DFT results

CsCl-type AuLi (Pm-3m, no. 221) | PBEsol | density ρ: 11.83 g/cm^3 | a: 3.059 angstrom
rhombohedral Bi2Se3 | revPBE+D3(BJ) | calculated band gap Eg: 0.21 eV [experiment: band gap = 0.22 eV (rhombohedral tetradymite, 10 K, luminescence)]
SnGe3Te4 (Cm), +2.4% biaxial strain in the (001) plane, other dimensions held | MACE-MPA-0 (machine-learned potential) | total energy per atom referenced to zero strain: 6.501 meV/atom | direction-averaged in-plane stress σip (positive for tension): 1.397 GPa
ordered In0.75Ga0.25Te0.5Se0.5 (P3m1, no. 156), ε_[1-100] = +2%, uniaxial | r2SCAN+D3(BJ) | hole effective mass (harmonic mean over directions): 0.164 m₀ | total energy per atom referenced to zero strain: 2.237 meV/atom | σ_uniaxial (tensile > 0): 1.197 GPa
ordered Ga0.5Al1.5O3 (R-3, no. 148) | SevenNet-l3i5 (machine-learned potential) | average volume per atom: 9.6 Å³ per atom
SnNbS4, free-standing 2D crystal | r2SCAN | electronic DOS in a window of about ±0.2 eV centered on the Fermi energy: 0.419 states/eV per atom
AsBi3 (Cm, no. 8) | rVV10 | density ρ: 8.781 g/cm^3 | average nearest-neighbor distance: 2.933 angstrom | a: 12.71 angstrom | unit-cell edge length b: 4.440 angstrom | unit-cell edge length c: 4.788 angstrom | angle between the a and c axes of the conventional cell: 100.6 deg
bcc V | PBE | νH: 0.394 | longitudinal wave velocity of the polycrystalline aggregate: 6.157 km/s | polycrystalline transverse sound velocity: 2.579 km/s | elastic Debye temperature θD: 363.7 K [experiment: Poisson's ratio = 0.37 (bcc, polycrystal, powder-sintered, textured), longitudinal speed of sound = 6000 m/s (bcc), transverse speed of sound = 2.756 km/s (bcc, polycrystal, powder-sintered, textured), Debye temperature = 383 K (A2)]